The (100) face of Heusler AlCu₂Hf (Fm-3m, no. 225) was studied in r²SCAN+rVV10, where its γ_surf equals 2.34 J/m^2.

Within r²SCAN+rVV10, D022 Al₃Ti is found to have an E_form of -0.43 eV atom⁻¹. In experiments on it, the formation enthalpy is -35 kcal/mol (298 K).

tetragonal BW₂ (I4/mcm, no. 140) was studied in r²SCAN+rVV10, where its atomic volume equals 12.2 Å³/atom. In the lab, BW2 (I4/mcm) shows a volume of 12.26 Å³/atom (diffraction).

Within DFT (r2SCAN), the (211) face of tetragonal Ga₂LaMg₂ (P4/mmm, no. 123) is found to have a γ_surf of 1.08 J/m^2.